AlMoO3 [P21/c] by Boltzmann equation in r²SCAN+U (remark: without scattering by spins) -> ratio of maximum to minimum directional lattice thermal conductivity at 300 K from the Boltzmann transport equation with r2SCAN+U 1.31, minimum over directions of the lattice thermal conductivity κ<sub>l</sub> at 300 K from Boltzmann transport using r2SCAN with a Hubbard U correction 11.05 W/m-K, directionally averaged κ<sub>L</sub> at 300 K (BTE, r2SCAN+U) 12.80 W/m-K
Li5Cu2Fe5O12 [C2] by Boltzmann equation in r²SCAN+U (remark: without scattering by spins) -> ratio of maximum to minimum directional lattice thermal conductivity at 300 K from the Boltzmann transport equation with r2SCAN+U 1.56, minimum over directions of the lattice thermal conductivity κ<sub>l</sub> at 300 K from Boltzmann transport using r2SCAN with a Hubbard U correction 4.40 W/m-K, average lattice thermal conductivity at 300 K (r2SCAN+U) 5.86 W/m-K
double perovskite Ca<sub>2</sub>NiWO<sub>6</sub> by Boltzmann equation in r²SCAN+U (remark: without scattering by spins) -> ratio of maximum to minimum directional lattice thermal conductivity at 300 K from the Boltzmann transport equation with r2SCAN+U 1.20, minimum over directions of the lattice thermal conductivity κ<sub>l</sub> at 300 K from Boltzmann transport using r2SCAN with a Hubbard U correction 4.68 W/m-K, directionally averaged κ<sub>L</sub> at 300 K (BTE, r2SCAN+U) 5.10 W/m-K, average lattice thermal conductivity at 300 K for a grain size of 50 nm (r2SCAN+U) 3.2 W/m-K
NiMnSb<sub>2</sub>O<sub>6</sub> [C2/c] by Boltzmann equation in r²SCAN+U (remark: without scattering by spins) -> ratio of maximum to minimum directional lattice thermal conductivity at 300 K from the Boltzmann transport equation with r2SCAN+U 1.46, minimum over directions of the lattice thermal conductivity κ<sub>l</sub> at 300 K from Boltzmann transport using r2SCAN with a Hubbard U correction 4.11 W/m-K, average lattice thermal conductivity at 300 K (r2SCAN+U) 4.79 W/m-K
Na<sub>2</sub>Cu<sub>5</sub>Si<sub>4</sub>O<sub>14</sub> [P-1] by Boltzmann equation in r²SCAN+U (remark: without scattering by spins) -> ratio of maximum to minimum directional lattice thermal conductivity at 300 K from the Boltzmann transport equation with r2SCAN+U 3.90, lattice thermal conductivity along the least conductive direction at 300 K (r2SCAN+U) 1.87 W/m-K, directionally averaged κ<sub>L</sub> at 300 K (BTE, r2SCAN+U) 5.30 W/m-K
In<sub>2</sub>V<sub>2</sub>O<sub>7</sub> [C2/m] by Boltzmann equation in r²SCAN+U (remark: without scattering by spins) -> ratio of maximum to minimum directional lattice thermal conductivity at 300 K from the Boltzmann transport equation with r2SCAN+U 1.08, lattice thermal conductivity along the least conductive direction at 300 K (r2SCAN+U) 4.35 W/m-K, directionally averaged κ<sub>L</sub> at 300 K (BTE, r2SCAN+U) 4.49 W/m-K
Ba<sub>4</sub>Mn<sub>3</sub>O<sub>10</sub> [Cmce] by Boltzmann equation in r²SCAN+U (remark: without scattering by spins) -> ratio of maximum to minimum directional lattice thermal conductivity at 300 K from the Boltzmann transport equation with r2SCAN+U 1.69, minimum over directions of the lattice thermal conductivity κ<sub>l</sub> at 300 K from Boltzmann transport using r2SCAN with a Hubbard U correction 2.27 W/m-K, average lattice thermal conductivity at 300 K (r2SCAN+U) 3.00 W/m-K
SnVO<sub>4</sub> [Cmmm] by Boltzmann equation in r²SCAN+U (remark: without scattering by spins) -> ratio of maximum to minimum directional lattice thermal conductivity at 300 K from the Boltzmann transport equation with r2SCAN+U 1.73, minimum over directions of the lattice thermal conductivity κ<sub>l</sub> at 300 K from Boltzmann transport using r2SCAN with a Hubbard U correction 16.27 W/m-K, average lattice thermal conductivity at 300 K (r2SCAN+U) 22.3 W/m-K
La3VO6 [Cmc21] by Boltzmann equation in r²SCAN+U (remark: without scattering by spins) -> ratio of maximum to minimum directional lattice thermal conductivity at 300 K from the Boltzmann transport equation with r2SCAN+U 1.58, minimum over directions of the lattice thermal conductivity κ<sub>l</sub> at 300 K from Boltzmann transport using r2SCAN with a Hubbard U correction 2.13 W/m-K, average lattice thermal conductivity at 300 K (r2SCAN+U) 2.68 W/m-K
MgMn<sub>2</sub>Rh<sub>2</sub>O<sub>8</sub> [Imm2] by Boltzmann equation in r²SCAN+U (remark: without scattering by spins) -> ratio of maximum to minimum directional lattice thermal conductivity at 300 K from the Boltzmann transport equation with r2SCAN+U 1.16, minimum over directions of the lattice thermal conductivity κ<sub>l</sub> at 300 K from Boltzmann transport using r2SCAN with a Hubbard U correction 38.41 W/m-K, directionally averaged κ<sub>L</sub> at 300 K (BTE, r2SCAN+U) 40.92 W/m-K, average lattice thermal conductivity at 300 K for a grain size of 20 nm (r2SCAN+U) 6.75 W/m-K
Ca<sub>3</sub>MgFe<sub>2</sub>(CO<sub>3</sub>)<sub>6</sub> [P-1] by Boltzmann equation in r²SCAN+U (remark: without scattering by spins) -> ratio of maximum to minimum directional lattice thermal conductivity at 300 K from the Boltzmann transport equation with r2SCAN+U 1.28, minimum over directions of the lattice thermal conductivity κ<sub>l</sub> at 300 K from Boltzmann transport using r2SCAN with a Hubbard U correction 3.34 W/m-K, average lattice thermal conductivity at 300 K (r2SCAN+U) 3.84 W/m-K
Mg2NiTa2O8 [C2/c] by Boltzmann equation in r²SCAN+U (remark: without scattering by spins) -> ratio of maximum to minimum directional lattice thermal conductivity at 300 K from the Boltzmann transport equation with r2SCAN+U 1.35, minimum over directions of the lattice thermal conductivity κ<sub>l</sub> at 300 K from Boltzmann transport using r2SCAN with a Hubbard U correction 4.86 W/m-K, average lattice thermal conductivity at 300 K (r2SCAN+U) 5.50 W/m-K
Ca<sub>2</sub>TaMoO<sub>6</sub> [P2<sub>1</sub>/m] by Boltzmann equation in r²SCAN+U (remark: without scattering by spins) -> ratio of maximum to minimum directional lattice thermal conductivity at 300 K from the Boltzmann transport equation with r2SCAN+U 1.07, minimum over directions of the lattice thermal conductivity κ<sub>l</sub> at 300 K from Boltzmann transport using r2SCAN with a Hubbard U correction 5.22 W/m-K, directionally averaged κ<sub>L</sub> at 300 K (BTE, r2SCAN+U) 5.38 W/m-K, average lattice thermal conductivity at 300 K for a grain size of 50 nm (r2SCAN+U) 3.4 W/m-K
Cu<sub>5</sub>V<sub>2</sub>O<sub>10</sub> [P-1] by Boltzmann equation in r²SCAN+U (remark: without scattering by spins) -> ratio of maximum to minimum directional lattice thermal conductivity at 300 K from the Boltzmann transport equation with r2SCAN+U 2.00, minimum over directions of the lattice thermal conductivity κ<sub>l</sub> at 300 K from Boltzmann transport using r2SCAN with a Hubbard U correction 1.52 W/m-K, directionally averaged κ<sub>L</sub> at 300 K (BTE, r2SCAN+U) 2.15 W/m-K, average lattice thermal conductivity at 300 K for a grain size of 50 nm (r2SCAN+U) 1.7 W/m-K
Cu<sub>2</sub>NiO<sub>3</sub> [Pmmn] by Boltzmann equation in r²SCAN+U (remark: without scattering by spins) -> ratio of maximum to minimum directional lattice thermal conductivity at 300 K from the Boltzmann transport equation with r2SCAN+U 1.64, minimum over directions of the lattice thermal conductivity κ<sub>l</sub> at 300 K from Boltzmann transport using r2SCAN with a Hubbard U correction 14.59 W/m-K, average lattice thermal conductivity at 300 K (r2SCAN+U) 19.4 W/m-K
spinel MnFe<sub>2</sub>O<sub>4</sub> by Boltzmann equation in r²SCAN+U (remark: without scattering by spins) -> ratio of maximum to minimum directional lattice thermal conductivity at 300 K from the Boltzmann transport equation with r2SCAN+U 1.00, minimum over directions of the lattice thermal conductivity κ<sub>l</sub> at 300 K from Boltzmann transport using r2SCAN with a Hubbard U correction 17.53 W/m-K, average lattice thermal conductivity at 300 K (r2SCAN+U) 17.5 W/m-K
MoP<sub>2</sub>O<sub>7</sub> [C2] by Boltzmann equation in r²SCAN+U (remark: without scattering by spins) -> ratio of maximum to minimum directional lattice thermal conductivity at 300 K from the Boltzmann transport equation with r2SCAN+U 2.51, minimum over directions of the lattice thermal conductivity κ<sub>l</sub> at 300 K from Boltzmann transport using r2SCAN with a Hubbard U correction 4.43 W/m-K, directionally averaged κ<sub>L</sub> at 300 K (BTE, r2SCAN+U) 7.90 W/m-K
SrZnMn(PO<sub>4</sub>)<sub>2</sub> [P-1] by Boltzmann equation in r²SCAN+U (remark: without scattering by spins) -> ratio of maximum to minimum directional lattice thermal conductivity at 300 K from the Boltzmann transport equation with r2SCAN+U 1.24, lattice thermal conductivity along the least conductive direction at 300 K (r2SCAN+U) 1.98 W/m-K, directionally averaged κ<sub>L</sub> at 300 K (BTE, r2SCAN+U) 2.21 W/m-K
delafossite CuFeO<sub>2</sub> [R-3m] by Boltzmann equation in r²SCAN+U (remark: without scattering by spins) -> ratio of maximum to minimum directional lattice thermal conductivity at 300 K from the Boltzmann transport equation with r2SCAN+U 1.90, minimum over directions of the lattice thermal conductivity κ<sub>l</sub> at 300 K from Boltzmann transport using r2SCAN with a Hubbard U correction 17.14 W/m-K, average lattice thermal conductivity at 300 K (r2SCAN+U) 22.28 W/m-K; vs expt.: thermal conductivity 8.6 W/(m K) (301 K)
ZnFe(CO<sub>3</sub>)<sub>2</sub> [R-3] by Boltzmann equation in r²SCAN+U (remark: without scattering by spins) -> ratio of maximum to minimum directional lattice thermal conductivity at 300 K from the Boltzmann transport equation with r2SCAN+U 1.15, minimum over directions of the lattice thermal conductivity κ<sub>l</sub> at 300 K from Boltzmann transport using r2SCAN with a Hubbard U correction 5.14 W/m-K, average lattice thermal conductivity at 300 K (r2SCAN+U) 5.46 W/m-K
Ca<sub>2</sub>MoO<sub>4</sub> [Pbca] by Boltzmann equation in r²SCAN+U (remark: without scattering by spins) -> ratio of maximum to minimum directional lattice thermal conductivity at 300 K from the Boltzmann transport equation with r2SCAN+U 1.23, minimum over directions of the lattice thermal conductivity κ<sub>l</sub> at 300 K from Boltzmann transport using r2SCAN with a Hubbard U correction 5.11 W/m-K, average lattice thermal conductivity at 300 K (r2SCAN+U) 5.71 W/m-K
Fe<sub>2</sub>WO<sub>6</sub> [Pbcn] by Boltzmann equation in r²SCAN+U (remark: without scattering by spins) -> ratio of maximum to minimum directional lattice thermal conductivity at 300 K from the Boltzmann transport equation with r2SCAN+U 1.77, minimum over directions of the lattice thermal conductivity κ<sub>l</sub> at 300 K from Boltzmann transport using r2SCAN with a Hubbard U correction 3.51 W/m-K, average lattice thermal conductivity at 300 K (r2SCAN+U) 4.86 W/m-K
Mg<sub>2</sub>CoV<sub>2</sub>O<sub>8</sub> [Cmce] by Boltzmann equation in r²SCAN+U (remark: without scattering by spins) -> ratio of maximum to minimum directional lattice thermal conductivity at 300 K from the Boltzmann transport equation with r2SCAN+U 1.17, minimum over directions of the lattice thermal conductivity κ<sub>l</sub> at 300 K from Boltzmann transport using r2SCAN with a Hubbard U correction 7.14 W/m-K, directionally averaged κ<sub>L</sub> at 300 K (BTE, r2SCAN+U) 7.93 W/m-K, average lattice thermal conductivity at 300 K for a grain size of 20 nm (r2SCAN+U) 3.24 W/m-K
MgV<sub>4</sub>O<sub>10</sub> [P-1] by Boltzmann equation in r²SCAN+U (remark: without scattering by spins) -> ratio of maximum to minimum directional lattice thermal conductivity at 300 K from the Boltzmann transport equation with r2SCAN+U 1.52, minimum over directions of the lattice thermal conductivity κ<sub>l</sub> at 300 K from Boltzmann transport using r2SCAN with a Hubbard U correction 6.98 W/m-K, average lattice thermal conductivity at 300 K (r2SCAN+U) 9.01 W/m-K